Simulation summary

## hexagonal ErV (space group P$\bar{6}$m2, #187)
PBEsol results
net magnetic moment: 1.42 μB per atom

## L10 iron platinum (space group P4/mmm, #123), (001) biaxial strain, ε = +1.5%
LDA (VWN) results
net magnetic moment: 1.61 μB per atom
experiment: unstrained FePt (P4/mmm): net moment 1.7 μB/atom

## tetragonal SrMn$_2$BiO$_6$ (space group I4mm, #107), uniaxially strained by -2.4% along [100]
PBEsol results
net magnetic moment: 0.70 μB per atom

## rhombohedral nickel gallate (space group R3m, #160)
PBEsol results
net magnetic moment: 0.00 μB per atom

## C2Li2MnO6 (space group P21/c)
PBE+U results
net magnetic moment: 0.00 μB per atom

## orthorhombic Cr$_2$TaNbO$_8$ (space group Amm2, #38)
PBE+U results
net magnetic moment: 0.00 μB per atom

## orthorhombic MnCo (space group Amm2, #38)
PBEsol results
net magnetic moment: 0.00 μB per atom

## O3-sodium titanium disulfide
r²SCAN results
net magnetic moment: 0.25 μB per atom